{"compound": "GeNbCSn", "space_group": "R3m, rhombohedral", "method": "DFT-LDA", "mean atomic volume [Å^3/atom]": 19}
{"compound": "GdLaO3", "space_group": "P3m1, trigonal", "method": "MACE-MPA-0 (machine-learned potential)", "mean atomic volume [Å^3/atom]": 16}
{"compound": "Al6NbW", "space_group": "P4/mmm, tetragonal", "method": "revTPSS", "mean atomic volume [Å^3/atom]": 15}
{"compound": "AgAlTe2", "space_group": "I-42d", "system": "-0.8% biaxial strain in the (001) plane", "method": "DFT (PBE)", "mean atomic volume [Å^3/atom]": 31, "lab value": "unstrained AgAlTe2 (I-42d): volume 29.31 Å³/atom (diffraction)"}
{"compound": "Hg3PO4I", "space_group": "P213", "method": "SevenNet-0+D3(BJ) (machine-learned potential)", "mean atomic volume [Å^3/atom]": 17}
{"compound": "VTi2TaSi4", "space_group": "Pmm2, orthorhombic", "system": "pressure: 12 GPa", "method": "optB88-vdW", "mean atomic volume [Å^3/atom]": 14}
{"compound": "Hf2ZrTiO8", "space_group": "Pmm2", "system": "-1.5% uniaxial strain along [100]", "method": "PET-OMAD-S (machine-learned potential)", "mean atomic volume [Å^3/atom]": 13}
{"compound": "hexagonal GaTe", "method": "DFT-LDA", "mean atomic volume [Å^3/atom]": 29, "lab value": "GaTe (C2/m): volume 29.94 Å³/atom (diffraction)"}